First-principles data

* CsNbS2 in P63/mmc: HSE06+D3 atomic volume 21.0 Å³/atom
* monoclinic ScRb2Br3Cl2 in P2_1, ISPIN = 1: DFT-PBE atomic volume 39.3 Å³/atom
* orthorhombic V2LiS4 in Pnnm: DFT (r2SCAN) atomic volume 16.6 Å³/atom
* orthorhombic AlLa2O3N in Cmcm, ISPIN = 1: r2SCANh atomic volume 12.9 Å³/atom
* KFe2P2 in I4/mmm: r2SCAN+rVV10 atomic volume 19.1 Å³/atom
* trigonal ScNaP2Se6 in P-31c: DFT (r2SCAN) atomic volume 26.6 Å³/atom
* tetragonal IrCaSi3 in I4mm: DFT-PBE atomic volume 17.6 Å³/atom
* MnPCl8 in I-4: DFT-PBE atomic volume 67.4 Å³/atom
* trigonal Bi4La2Ca3 in P-3m1: DFT (r2SCAN) atomic volume 39.1 Å³/atom
* BaB2O4 in C2/c: r2SCAN+rVV10 atomic volume 13.8 Å³/atom [experimental value: BaB2O4 (R3c): volume = 13.92 Å³/atom (323 K, diffraction)]
* monoclinic Sc3Ag2CsTe6 in C2/m: HSEsol atomic volume 30.6 Å³/atom
* BaLu2MgO5 in Cmcm, no spin: hybrid DFT (HSE06) atomic volume 13.9 Å³/atom
* triclinic Ti2Cs4Si2S11 in P1, ISPIN = 1: r2SCAN+rVV10 atomic volume 30.7 Å³/atom
* tetragonal magnesium chromate in I-4: r2SCAN+U atomic volume 22.8 Å³/atom [experimental value: MgCrO4 (Cmcm): volume = 11.78 Å³/atom (diffraction)]
* monoclinic boric oxide in Pc: DFT (r2SCAN) atomic volume 12.0 Å³/atom [experimental value: B2O3 (P3121): volume = 9.05 Å³/atom (diffraction)]
* orthorhombic NbBaLiSe4 in I222: r2SCANh atomic volume 30.3 Å³/atom
* Ba4Fe3TiO12 in Cm: DFT (r2SCAN) atomic volume 13.2 Å³/atom
* hexagonal silver monofluoride in P6_3/mmc: DFT (r2SCAN) atomic volume 14.2 Å³/atom [experimental value: AgF (Fm-3m): volume = 14.89 Å³/atom (diffraction)]
* orthorhombic MgB2C2 in Pnnm: DFT (r2SCAN) atomic volume 9.2 Å³/atom
* triclinic LuTlRb2F6 in P-1: hybrid DFT (HSE06) atomic volume 21.0 Å³/atom
* CdInS2Cl in Pmmn, no spin: rev-vdW-DF2 atomic volume 23.2 Å³/atom
* tetragonal FeMnLaP2 in I-4m2: DFT (r2SCAN) atomic volume 17.4 Å³/atom
* orthorhombic AlInSi2O6 in Fmm2: DFT (r2SCAN) atomic volume 17.4 Å³/atom
* H30Si14C6O25 in P1: r2SCAN+rVV10 atomic volume 15.0 Å³/atom
* orthorhombic BaSb2O4 in C222_1: r2SCAN+rVV10 atomic volume 17.6 Å³/atom
* monoclinic vanadia in P2_1: DFT (r2SCAN) atomic volume 13.2 Å³/atom [experimental value: V2O5 (Pmmn): volume = 12.65 Å³/atom (diffraction)]
* cubic Ni3U3Sb4 in I-43d: DFT-PBE atomic volume 20.8 Å³/atom
* KZrVF7 in Pnna: r2SCAN+U atomic volume 14.0 Å³/atom [experimental value: volume = 14.17 Å³/atom (diffraction)]
* rock-salt barium monoxide: hybrid DFT (HSE06) atomic volume 21.2 Å³/atom
* ZrMn3N in P4/mmm: r2SCAN+rVV10 atomic volume 13.6 Å³/atom
* monoclinic LaKSiS4 in P2_1: r2SCAN+rVV10 atomic volume 25.4 Å³/atom
* Pb2Hf5O12 in C2: DFT-PBE atomic volume 15.0 Å³/atom